Simulation summary

calomel (HgCl), -2% (100) biaxial strain by SevenNet-0+D3(BJ) (machine-learned potential) -> average volume per atom 28 Å3/atom [expt.: unstrained HgCl (I4/mmm): volume 27.35 Å³/atom (diffraction)]
niobium molybdenum cobalt silicide NbMoCo₂Si₂ (space group Pmn2₁) by MACE-MPA-0 (machine-learned potential) -> average volume per atom 13 Å3/atom
indium gallium aluminum selenide In₂GaAlSe₆ (space group R3) by RPBE -> average volume per atom 25 Å3/atom
yttrium scandium aluminum nitride Y₃Sc₂AlN₆ (space group Cm), -0.8% (100) biaxial strain by MACE-MPA-0 (machine-learned potential) -> average volume per atom 13 Å3/atom